Computed values

According to SevenNet-l3i5+D3(BJ) (machine-learned potential), InGa2AlO6 (Cm) has an E_f of -2.01 eV atom⁻¹. At the PBEsol level, rock-salt TiC (Fm-3m) ((001)-plane biaxial strain: +1.5%) (remark: without LO-TO splitting) shows a top zone-centre optical mode of 551 cm^-1. According to PBEsol, WMoO6 (P4cc) has a mean atomic volume of 13.5 A^3/atom. According to PBEsol, Cu3Al2 (C2/m) ((001)-plane biaxial strain: +1%) has a mean atomic volume of 12.8 A^3/atom. At the PBE+D3(BJ) level, Pt2S2SeTe (Pm) shows a mean Pt-site bond distance (CN = 6) of 2.541 angstrom. At the PET-OMat-S (machine-learned potential) level, CdZnSeTe (P3m1) ((10-10)-plane biaxial strain: +1.5%) shows a mean atomic volume of 30.2 A^3/atom. At the HSE06@PBE level, Ga3AlP4 (Cm) (-1.5% biaxial strain in the (001) plane) shows a theoretical E_g of 2.08 eV. According to rigid-ion Morse (force field), ZrGeO4 (I-4m2) (remark: doubtful: it relaxed to a cell whose proportions differ from the given one's by over 8%) has a stiffness matrix element C44 of 60.74 GPa, a ν_VRH of 0.331, an aggregate compressional wave velocity V_P of 7.997 km s⁻¹, a shear sound speed (polycrystalline) of 4.020 km s⁻¹ and an elastic Debye temperature θ_D of 581.1 K. In the lab, InN (F-43m) shows a highest zone-centre phonon of 457 cm⁻¹ (film, Raman scattering). According to GFN1-xTB (tight binding), rock-salt InN (Fm-3m) (remark: without LO-TO splitting) has a top zone-centre optical mode of 256 cm^-1. According to r2SCAN, YScIn2N4 (R-3m) (ε_[11-20] = -4.5%, uniaxial) (remark: without LO-TO splitting) has a top zone-centre optical mode of 624 cm^-1. Experiment gives PbFCl (P4/nmm) an optical gap of 4.59 eV (single crystal, transmission edge). At the RPBE level, PbFCl (F-43m) shows a theoretical E_g (direct) of 4.345 eV. At the SevenNet-0 (machine-learned potential) level, ZrSi3Ge4 (P3m1) shows a mean atomic volume of 23.0 A^3/atom. At the PBE+rVV10L level, Zr3MoN4 (Cmmm) shows an electronic density of states near the Fermi level (within about 0.2 eV) of 0.315 states/eV per atom. In the lab, unstrained CaCN2 (R-3m) shows a highest zone-centre phonon of 2031 cm⁻¹ (powder, IR absorption). According to PBEsol, CaCN2 (R-3m) ((0001)-plane biaxial strain: -0.5%) (remark: without LO-TO splitting) has a top zone-centre optical mode of 2077 cm^-1. According to SCAN, Ga2TeSe (P-6m2) has an electron effective mass of 0.08 mₑ. At the MACE-MPA-0 (machine-learned potential) level, LaYO3 (P-3m1) shows a mean atomic volume of 15.2 A^3/atom.